Calculated properties

At the HSE06 level, AgCu₂SbTe₄ (space group I-42m) (P = 2 GPa) (remark: doubtful) shows a computed smallest direct gap of 0.415 eV.

At the HSEsol level, HgAsP (space group P3m1) (remark: doubtful: the gap is so narrow that the bands may be crossed or inverted) shows a computed smallest direct gap of 1.103 eV.

At the r2SCAN0 level, Cs₂Ge₂O₃ (space group R-3m) shows a computed smallest direct gap of 2.786 eV.

Experiment gives ZnTe (P63mc) a band gap of 2.3 eV (nanostructure, micro-photoluminescence of single nanowires at room temperature). According to PBEsol+D3, hexagonal zinc telluride (space group P6₃mc) (+3.38% shear, axes [0001] and [1-100]) has a computed smallest direct gap of 1.596 eV.

In the lab, unstrained Si3N4 (cubic spinel, Fd-3m) shows a band gap of 4.8 eV (powder, soft X-ray absorption and emission spectroscopy). At the SG4 level, beta-silicon nitride (space group P6₃/m) (-1% strain applied along the [0001] axis) shows a computed smallest direct gap of 4.541 eV.

At the HSE06 level, PbAs₂S₄ (space group R-3m) shows a computed smallest direct gap of 1.401 eV.

According to GFN1-xTB (tight binding), SnSi₅C₆ (space group P3m1) has a computed smallest direct gap of 2.531 eV.

According to HSE06, CdC2N2Se2 (space group C2/c) has a computed smallest direct gap of 3.457 eV.

According to B3LYP, Ti2Hf5C7 (space group R3m) has a computed smallest direct gap of 1.920 eV, a shear modulus (Hill average) of 52.80 GPa, a Young's modulus (Hill average) of 142.6 GPa, an elastic constant C11 of 235.5 GPa, an elastic constant C12 of 139.7 GPa and an elastic constant C13 of 119.5 GPa.

At the TASK level, magnesium boron nitride (Mg₃BN₃) (space group P4/mmm) (P4/mmm before relaxation) shows a computed smallest direct gap of 1.610 eV.

According to r2SCANh, Na₂SrAsF (space group P4/mmm) has a computed smallest direct gap of 1.613 eV.

According to MN12-SX, Pb2Ge2STe3 (space group R3m) has a computed smallest direct gap of 1.704 eV.